DFT results

With HSE06, we obtain for the (0 1 0) facet of SrSbS<sub>2</sub>I [P2<sub>1</sub>/m] (t<sub>film</sub> = 15.7 Å) a theoretical electronic band gap of 2.5 eV. Calculations on the (0 0 1) facet of NbGaO<sub>4</sub> [P2/c] (t<sub>film</sub> = 12.4 Å) with r2SCAN yield a γ<sub>surf</sub> of 1.4 J/m2. Calculations on Ta<sub>2</sub>Zn<sub>3</sub>O<sub>8</sub> [C2/c] with r2SCAN yield a theoretical largest energy gap near the Fermi level of 4.227 eV and a theoretical ε(lowest unoccupied) − ε(highest occupied) of 4.227 eV. Experimentally, Ta2Zn3O8 (C2/c) has a band gap of 4.5 eV (powder, UV-Vis diffuse reflectance). With DD-PBE0, we obtain for Ta at the Ca position in cubic CaSiO<sub>3</sub> perovskite (substitution level 1/8) (remark: doubtful: the moment doesn't fit the electron count, so bands are partly filled on this k-mesh) a theoretical largest energy gap near the Fermi level of 3.802 eV, a theoretical ε(lowest unoccupied) − ε(highest occupied) of 0.000 eV, a total spin magnetic moment of the cell of 2.75 μB and a largest on-site spin moment of 1.888 μB. With PBEsol, we obtain for W at the Sc position in ZrScN<sub>2</sub> [P4/mmm] (x_W = 25%) a N(E) within ~0.4 eV of E<sub>F</sub> of 0.305 states/eV per atom. With PBEsol, we obtain for the (11-20) facet of Sc<sub>4</sub>ZnC<sub>2</sub>Bi [P-6m2] (t<sub>film</sub> = 8.4 Å) a γ<sub>surf</sub> of 1.3 J/m2. Calculations on a neutral Ir-on-Zr antisite in ZrIr2Pd [P4/mmm] (32-atom cell, from the pure elements) with r2SCAN yield an E<sub>f</sub> of 4.6 eV. Calculations on Sn<sub>2</sub>La<sub>2</sub>Sr [P4/mbm] with AM05 yield a mean atomic volume of 33 Å^3/atom. With rev-vdW-DF2, we obtain for Zr4InN [P2/m] (remark: doubtful: the average over energy may be far from the value at the Fermi level itself, and can even change the other way) a N(E) within ~0.4 eV of E<sub>F</sub> of 0.750 states/eV per atom. With rVV10, we obtain for As at the Bi position (site 1 of 3) in Bi<sub>3</sub>SbSe<sub>3</sub>Te<sub>3</sub> [Cm] (substitution level 1/12) a substitution energy E<sub>sub</sub> of 0.7 eV. With LDA, we obtain for a neutral Te-on-S antisite (next to 3 Bi and 3 Sb) in Bi<sub>3</sub>SbS<sub>3</sub>Te<sub>3</sub> [Cm] (30 atoms per supercell, pure elements as reference) (remark: doubtful: it includes the strain energy of another functional's geometry) an E<sub>f</sub> of 0.6 eV. Calculations on TlGa<sub>3</sub>La<sub>4</sub> [Pmm2] with vdW-DF-cx yield a N(E) within ~0.4 eV of E<sub>F</sub> of 1.120 states/eV per atom. With SevenNet-l3i5+D3(BJ) (machine-learned potential), we obtain for a two-dimensional crystal of Sn<sub>3</sub>Ge<sub>2</sub>S<sub>5</sub>Se<sub>5</sub> [Cm] (1 monolayer) a ΔH<sub>f</sub> of -0.3 eV/atom. Calculations on Sb substituting for Ge (site 3 of 3) in La2Pt3AgGe4 [C222] (1 in 12) with r2SCAN+SOC yield a N(E) within ~0.4 eV of E<sub>F</sub> of 0.402 states/eV per atom. Calculations on the (1 0 1) facet of Al<sub>2</sub>BaTe<sub>4</sub> [P4/nbm] (t<sub>film</sub> = 7.8 Å) with r2SCAN yield a theoretical electronic band gap of 2.3 eV. Calculations on the (1 1 0) facet of Ru<sub>5</sub>Zr<sub>4</sub>Sc [P4/mmm] (t<sub>film</sub> = 6.8 Å) with r2SCAN yield a N(E) within ~0.2 eV of E<sub>F</sub> of 0.925 states/eV per atom. With PBEsol+SOC, we obtain for BaPt2Al2 [P4/nmm] a N(E) within ~0.2 eV of E<sub>F</sub> of 0.588 states/eV per atom. With r2SCAN, we obtain for Ag<sub>5</sub>Pd [Cmmm] a unit-cell parameter a of 4.095 Å, a b-axis lattice constant of 12.16 Å, a lattice constant c of 4.054 Å, a D<sub>calc</sub> of 10.63 g/cm³, an average nearest-neighbor distance of 2.852 Å and a minimum atomic pair distance r<sub>min</sub> of 2.849 Å. With PBEsol, we obtain for Pb at the Mg position in AuMgBa<sub>2</sub> [R3m] (substitution level 1/7) a N(E) within ~0.4 eV of E<sub>F</sub> of 0.927 states/eV per atom. Calculations on a neutral H monovacancy in BaHBr<sub>2</sub> [P2/m] (supercell size: 32 atoms) with PBEsol yield a total spin magnetic moment of the cell of 1 μB and a largest on-site spin moment of 0.852 μB. Calculations on Al<sub>2</sub>Ga<sub>8</sub>N<sub>4</sub>As<sub>3</sub>P<sub>3</sub> [Pm] with HSE06 yield a theoretical electronic band gap of 0.0 eV. With r2SCAN+D3(BJ)-ATM, we obtain for the (11-20) facet of Al<sub>2</sub>In<sub>2</sub>BAs<sub>5</sub> [R3m] (t<sub>film</sub> = 4.0 Å) (remark: doubtful: it includes the strain energy of another functional's geometry) a γ<sub>surf</sub> of 0.5 J/m2. With MS1, we obtain for SnCd<sub>2</sub>SiP<sub>4</sub> [I-4] an effective mass of electrons of 0.14 m0. With r2SCAN+SOC, we obtain for Nb2Mn3Pt [R-3m] a N(E) within ~0.4 eV of E<sub>F</sub> of 0.970 states/eV per atom.